Computed values

BaPd₂Ag₃ (space group P6/mmm) | r2SCAN | G-modulus: 33 GPa | E: 88 GPa
magnesium monosulfide (space group F4̄3m) | r2SCAN | calculated density: 2.06 g cm⁻³ [observed: MgS (cubic, Fm-3m): density = 2.68 g/cm³ (298 K)]
tin dichloride (space group Amm2) | HSE06 | computed Eg^dir: 3.73 eV [observed: SnCl2 (Pnma): band gap = 3.9 eV (300 K, diffuse reflectance)]
Ti₆Ni₁₆Si₇ (space group Fm3̄m) | r2SCAN | formation energy from the elements: -0.72 eV/atom
Li₄Al₃Hf₃O₁₂Cl (space group P4̄3n) | r2SCAN | atomic volume: 15.6 Å^3/atom
LiGa2IBr6 (space group P21) | a fit to the RPA's screening (on r2SCAN's bands) | reciprocal screening length: 1.13 Å⁻¹
Au₂GaSn (space group P6̄m2) | r2SCAN | G-modulus: 17 GPa | E: 48 GPa
Cs₂SrGe₄ (space group I4̄) | r2SCAN | magnetic moment per atom: 0.00 μB/atom